Compound; Space group; Case; Functional; Remark; Result; experiment
Sn4S7Se; No. 8; -; PBE+D3(BJ); -; "length of lattice vector a 13.30 Å; b-axis lattice constant 3.690 Å; cell parameter along the c axis 12.77 Å; theoretical density 4.697 g/cm3; average nearest-neighbor distance ⟨dNN⟩ 2.590 Å; conventional unit-cell parameter β 118.6 deg"; -
rhombohedral bismuth iodide; -; sheet, 2 layers thick; PBEsol+D3(BJ); -; ionization potential (IP) 6.4 eV; BiI3 (R-3): ionisation energy 6.3 eV (film, ultraviolet photoelectron spectroscopy)
ScGe2SbS5; No. 156; sheet, 2 layers thick; r2SCAN+rVV10; doubtful; work function φ 6.5 eV; -
Ge3N4 (germanium(IV) nitride); No. 220; -; MACE-MPA-0 (machine-learned potential); -; "Vickers hardness (empirical model) 13.60 GPa; longitudinal sound velocity vl (polycrystalline) 7.381 km s⁻¹; transverse acoustic velocity vT in polycrystalline form 4.042 km s⁻¹; Debye temperature from elastic wave velocities 589.6 K"; Ge3N4 (Fd-3m): nanoindentation hardness 31 GPa (polycrystal, nanoindentation)
tetragonal CsAuCl3 perovskite; -; neutral missing Cs atom (v(Cs)), pure-element reservoirs, 30-atom supercell; r²SCAN; doubtful: it includes the strain energy of another functional's geometry; ΔEf 5.1 eV; -
ScIn2Cu3O6; No. 12; -; MACE-MPA-0+D3(BJ) (machine-learned potential); -; "G_VRH 33.11 GPa; E_Hill 91.41 GPa; highest Gamma-point phonon wavenumber of the calculated cell 633.8 cm-1; excess enthalpy over a mechanical mixture of R-3m ScCuO2 and R-3m InCuO2 23.15 meV atom⁻¹; νH 0.380; longitudinal sound velocity vl (polycrystalline) 5.498 km s⁻¹"; -
Fe4Sb3AsS4; No. 1; -; GGA-PBEsol; -; "theoretical density 7.073 g/cm3; average nearest-neighbor distance ⟨dNN⟩ 2.275 Å; length of lattice vector a 5.788 Å; b-axis lattice constant 5.895 Å; cell parameter along the c axis 5.904 Å; mean separation ⟨d⟩ between antimony and its 4 closest neighbors 2.525 Å"; -
Nb2Al5Ga; C222; -; GGA-PBE; -; mean separation ⟨d⟩ between aluminum and its 12 closest neighbors 2.833 Å; -